Within SevenNet-l3i5+D3(BJ) (machine-learned potential), Na2H4InO4F (P4/nmm) is found to have a softest optical mode frequency at q = 0 (negative if unstable) of -32.42 cm-1. Ti2Mo2AgCu5 (P4mm) was studied in WC, where its magnetization M equals 0.05 Bohr magnetons per atom. CaN6 (Fddd) (biaxially strained by -3.6% in the (100) plane) was studied in LMBJ, where its electron effective mass m* equals 1.06 mₑ. Within DD-r2SCANH, CaCdC2O6 (R-3) is found to have a computed minimum direct band gap of 8.524 eV. MgV2P2O10 (C2/m) (-1% [010] uniaxial strain) was studied in HSE, where its computed band gap equals 3.65 eV. Within r²SCAN, Cs2RbTl3I6 (C2/m) (-1.2% biaxial strain in the (001) plane) is found to have a volume of 49.4 Å^3/atom. Within GGA-PBEsol, Mg6FeCoC8 (P-1) is found to have a volume of 11.4 Å^3/atom. ScTi3Bi2P2 (P3m1) (P3m1 chemical order, 24% hetero-pairs) was studied in AM05, where its computed band gap equals 0.00 eV. Cu2AuTe6 (P-31m) was studied in r²SCAN, where its formation energy equals -0.01 eV atom⁻¹. Within r²SCAN, LiSeAsO (Cm) is found to have an electron effective mass m* of 0.15 mₑ. Y2Ni3MnGe4 (P-4m2) was studied in WC, where its magnetization M equals 0.25 Bohr magnetons per atom. YSc2InN (P4/mmm) (biaxially strained by +3% in the (100) plane) was studied in r²SCAN, where its volume equals 20.2 Å^3/atom. HgCd4S3Se2 (Imm2) (in the unit cell of HgZn4S3Se2) was studied in HSE, where its computed minimum direct band gap equals 1.853 eV. AuAgSn4 (I-4m2) was studied in r²SCAN, where its formation energy equals 0.10 eV atom⁻¹. Within r²SCAN, BeCdSi2As4 (I-4) is found to have a cell length a of 5.598 Å, a c-axis lattice parameter of 10.93 Å, a volumetric mass density of 4.629 g/cm^3 and a mean NN distance of 2.360 Å. Within SevenNet-l3i5 (machine-learned potential), HfNb2Si3Ge3 (C2) is found to have a softest optical mode frequency at q = 0 (negative if unstable) of 105.7 cm-1. Within HSE06+D3, C4H10Se (P1) (biaxially strained by +1% in the (010) plane) is found to have a volume of 9.7 Å^3/atom. Zr8Mo (I4/mmm) was studied in GAM, where its volume equals 22.6 Å^3/atom. Experimentally, PbHfO3 (perovskite, Pbam) has a band gap of 3.4 eV (optical measurement). Within GGA-PBEsol, PbHfO3 (P4mm) is found to have a computed minimum direct band gap of 2.585 eV. Within GGA-PBEsol, Sr2PtAuZn12 (I4/mmm) is found to have a softest optical mode frequency at q = 0 (negative if unstable) of -43.33 cm-1. Ir3Fe3Pd (Cmcm) (under an applied pressure of 9 GPa) was studied in GGA-PBEsol, where its magnetization M equals 0.00 Bohr magnetons per atom. MgHg3S4 (P-43m) was studied in HSE, where its volume equals 25.1 Å^3/atom. Measurements on unstrained GaTaO4 (P2/c) find a band gap of 4.61 eV (powder, diffuse reflectance). wolframite-type GaTaO4 (P2/c) (biaxially strained by +3% in the (001) plane) was studied in HSE, where its computed band gap equals 5.13 eV. Ni2FeTaO6 (R3) was studied in r²SCAN, where its formation energy equals -1.96 eV atom⁻¹. Within HSE, Ba2BiPO2Te3 (Cm) is found to have a computed band gap of 1.26 eV. BaMg2LaMn (P4/mmm) was studied in SevenNet-l3i5 (machine-learned potential), where its volume equals 30.1 Å^3/atom. Within TASK, Ba6SnO8 (Fm-3m) (remark: doubtful) is found to have a directionally averaged hole effective mass (harmonic mean) of 1.161 mₑ. Within r²SCAN, SnGeO4 (Cmmm) (-1.2% biaxial strain in the (100) plane) is found to have a volume of 10.5 Å^3/atom. Within LC-ωPBE, Zr2RuNiBi2 (I-42d) is found to have a computed band gap of 4.41 eV. Within PET-OMat-S (machine-learned potential), Cd5ZnSTe5 (Pmm2) is found to have a volume of 33.3 Å^3/atom. ZrScCu2Si2 (P21/m) was studied in SG4, where its electronic DOS in a window of about ±0.4 eV centered on the Fermi energy equals 0.470 states/eV per atom. Sr4Tl2Ge2BiAs (Pm) was studied in WC (remark: doubtful: it includes the strain energy of another functional's geometry), where its formation energy equals -0.63 eV atom⁻¹.